{"compound": "NiPdCo₂Mn₄", "space_group": "Amm2", "method": "GGA-PBEsol", "remark": "doubtful: the cells may differ in a second way, such as a distortion that only some of them made, so their differences needn't come from the stated change", "mean distance between the manganese site and the 12 closest atoms [Å]": 2.637}
{"compound": "Pt5Li", "space_group": "P4/mmm", "method": "r²SCAN", "C33 [GPa]": 120.0, "C44 [GPa]": 66.03, "Poisson's ratio from the Hill-averaged bulk and shear moduli": 0.318, "longitudinal sound speed in the polycrystalline material [km s⁻¹]": 3.397, "polycrystalline shear wave velocity [km s⁻¹]": 1.756, "elastic-constant Debye temperature TD [K]": 238.9}
{"compound": "Ga₂TeSe₂", "space_group": "P1", "system": "under biaxial strain of +2.4% in the (001) plane, other dimensions fixed", "method": "GGA-PBEsol", "electron effective mass [m_0]": 0.14}
{"compound": "ZrCaO₃", "space_group": "R-3c", "method": "MACE-MPA-0 (machine-learned potential)", "V/N [Å³/atom]": 13.6, "expt.": "ZrCaO3 (Pm-3m): volume = 12.99 Å³/atom (diffraction)"}